Compound & Symmetry & System & Functional & Remark & Calculated band-gap energy [eV] & expt. \\
\hline
Y2HfO5 & Cmcm & - & r²SCAN+rVV10 & - & 4.6 & - \\
LiIn5 & P4/mmm & - & HSE06 hybrid DFT & doubtful: it relaxed to a cell whose proportions differ from the given one's by over 8% & 0.0 & - \\
Mo2CrS2Se4 & P3m1 & ε_biax = -3% in the (0001) plane & HSEsol & not the ground state; doubtful & 0.2 & - \\
GaAl2As3 & P31m & fixed GaAl2P3 cell & r2SCAN meta-GGA & - & 1.7 & - \\
Al5C3N & P6_3mc & ε_biax = -3% in the (10-10) plane & r2SCAN meta-GGA & - & 0.7 & unstrained Al5C3N (alloy, P63/mmc): band gap 2.2 eV \\
ZrSn2S4Se2 & P3m1 & at 1 GPa & rVV10 & - & 0.5 & - \\
zinc-blende boron monophosphide & - & sheared by +3% between the [110] and [001] axes & r²SCANh & - & 1.8 & unstrained BP (zincblende, F-43m): band gap 2.1 eV (300 K) \\
Al2NP & Pmn2_1 & - & B3LYP & - & 1.6 & - \\
titanium monoarsenide & P6_3/mmc & at 5 gigapascals & HSE03 & - & 0.0 & - \\
RbKNa2S2 & P4mm & - & vdW-DF & - & 2.4 & - \\
AuBiS2 & R-3m & ε_biax = -1.5% in the (0001) plane & GLLB-SC & - & 2.0 & - \\
SnPtS2Te2 & P2/m & uniaxial [100] strain of -1.2% & MS-B86bl & - & 0.3 & - \\
Nb4C2SeSTe2 & Cm & - & vdW-DF-cx & - & 0.0 & - \\
h-boron nitride & - & +2.4% biaxial (0001) strain at constant perpendicular cell length & r²SCAN+rVV10 & - & 4.6 & unstrained BN (hexagonal, P63/mmc): band gap 6.4 eV (approximate) \\
Pd2Cd3 & P-3m1 & - & r²SCAN+rVV10 & - & 0.0 & - \\
Ba2OPo & P4/nmm & - & r²SCAN+D4 & - & 2.0 & - \\
La3LuO6 & P3m1 & +2.4% uniaxial strain along [0001] & DSH+SOC & - & 6.5 & - \\
GeSn2Te3 & C2/m & - & HSE06 hybrid DFT & - & 0.3 & - \\
Rb2CaMgAs2 & P-4m2 & - & DFT (PBEsol) & - & 1.1 & - \\
BeIn2SnAs2P2 & C2 & at 2 gigapascals & HISS+SOC & - & 1.7 & - \\
MoIr & P4/mmm & - & WC & - & 0.0 & MoIr (Pmma): band gap 0 eV (a metal, no gap) \\
CdZn3S4 & P-4m2 & - & HSE06 hybrid DFT & - & 2.8 & Cd0.25Zn0.75S (alloy, P63mc): band gap 3.2 eV (film, optical absorption) \\
Cu2As & Fm-3m & on the lattice of Rh2As & r2SCAN meta-GGA & - & 0.0 & - \\
Ca2In2I5Cl & Amm2 & - & evGW@r²SCAN & - & 4.9 & - \\
lanthanum yttriate & P-3m1 & - & r2SCAN meta-GGA & - & 4.5 & - \\
ZrRuCuZn & Pmmm & - & SG4 & - & 0.0 & - \\
Ca2PbCl6 & C2/m & fixed Ca2PbBr6 cell & DD-r²SCANH & - & 6.7 & - \\
copper aluminium disulphide & P6_3/mmc & - & GW (G0W0@LDA) & - & 2.4 & CuAlS2 (chalcopyrite): band gap 3.5 eV (approximate) \\
copper monoxide & P4_2/mmc & ε_biax = +4.5% in the (100) plane & vdW-DF-cx & - & 0.0 & - \\
BaSeBr & Immm & fixed BaSeI cell & HSE06 hybrid DFT & - & 3.0 & - \\
Sc2InGaN4 & P4mm & - & HSE06 hybrid DFT & - & 1.4 & - \\
sinoite (disilicon dinitride oxide) & - & sheared by +1.12% between the [001] and [100] axes & r²SCAN0 & - & 7.6 & - \\